Calculated properties

DFT (r2SCAN) gives PbZrO4 (I41/a) a lowest mode Grüneisen parameter among Γ-point phonons above 50 cm⁻¹ of -0.05, a Grüneisen parameter γ of the highest Γ-point mode of 1.07, a pressure coefficient of the highest zone-center phonon frequency of 4.18 cm⁻¹ per GPa, a maximum zone-center phonon frequency without the nonanalytic correction of 659 cm⁻¹, a pressure coefficient of the highest-frequency Raman-active mode of 4.18 cm⁻¹ per GPa and a bulk modulus under hydrostatic pressure of 169 GPa. Boltzmann equation in r2SCAN gives Sc2(CN2)3 (R-3c) a relative coherence contribution to the lattice thermal conductivity at 300 K (BTE, r2SCAN) of 9.97 %, a lattice thermal conductivity anisotropy κ_max/κ_min at 300 K (r2SCAN) of 1.56, a lattice thermal conductivity along the least conductive direction at 300 K (r2SCAN) of 4.11 W/mK, a r2SCAN average phonon linewidth-to-frequency ratio at 300 K of 2.2 % and an average κL at 300 K (BTE, r2SCAN) of 4.89 W/mK. r2SCAN, from the elastic constants gives LaY3Sc4O12 (Pm) a compressional wave speed in the polycrystal of 7.52 km/s, a polycrystalline transverse sound velocity of 4.12 km/s and a Debye temperature (TD) derived from the elastic tensor of 587 K. r2SCAN+rVV10 predicts that Pd21Ge8 (I41/a) has a theoretical density of 10.90 g/cm³, a formation energy with respect to competing phases of -5 meV atom⁻¹, a crystal binding energy relative to isolated atoms of 4.82 eV per atom and a density of states at the Fermi level of 0.28 per eV per atom. In experiments on it, the density is 10.92 g/cm³ (Pt8Al21 type). DFT (r2SCAN) gives La2Ni4AlSi3 (P-4m2) a mean atomic volume of 16 Å^3/atom. DFT (r2SCAN) predicts that NdScSb (I4/mmm) has a modulus of elasticity in shear of 37 GPa and a Young's modulus E of 93 GPa. HSE06, on the structure from r2SCAN+U, of the electrons alone, at long wavelengths gives K2NaMnO4 (P21/m) an index of refraction of 1.638 and a birefringence δ of 0.032. linear response in r2SCAN predicts that Mo2C (P-31m) has a λep of 1.03. Experiment gives Mo2C (Pbcn) an electron–phonon coupling constant of 0.51 (polycrystal, by McMillan's formula, inverted McMillan formula). the Boltzmann equation for a metal (on r2SCAN's electron-phonon coupling, with PBEsol's spin-orbit correction) predicts that L12 ScIr3 has an electron λ_mfp (300 K, r2SCAN, any SOC correction applied) of 3.2 nm, a r2SCAN electron-phonon resistivity at 300 K, SOC-corrected where applicable of 27.49 uOhm cm, a r2SCAN square-wire resistivity ρ (w = 8 nm, T = 300 K, any SOC correction included) of 36.8 uOhm cm, an electron Drude lifetime τD at T = 300 K from r2SCAN, with spin–orbit correction if any of 5.8 fs, a resistivity along the most resistive direction divided by that along the least resistive (r²SCAN, any spin-orbit correction included) of 1.00 and a lowest principal value of ρe-ph at 300 K from r2SCAN with any correction for spin-orbit interaction of 27.49 uOhm cm. a fit to the RPA's screening (on r2SCAN's bands) predicts that CuBeGaSe3 (Cc) has an inverse screening length of 1.24 Å⁻¹. DFT (r2SCAN) predicts that YSc(BO3)2 (R-3) has a high-frequency dielectric constant of 3.39, a lowest zone-center optical phonon frequency of 135 cm⁻¹, a maximum zone-center phonon frequency with LO-TO splitting of 1380 cm⁻¹ and an average frequency of the IR-active modes of 198 cm⁻¹. r2SCAN+rVV10 gives LaHfRh (Pnma) a modulus of elasticity in shear of 21 GPa and a Young's modulus E of 57 GPa.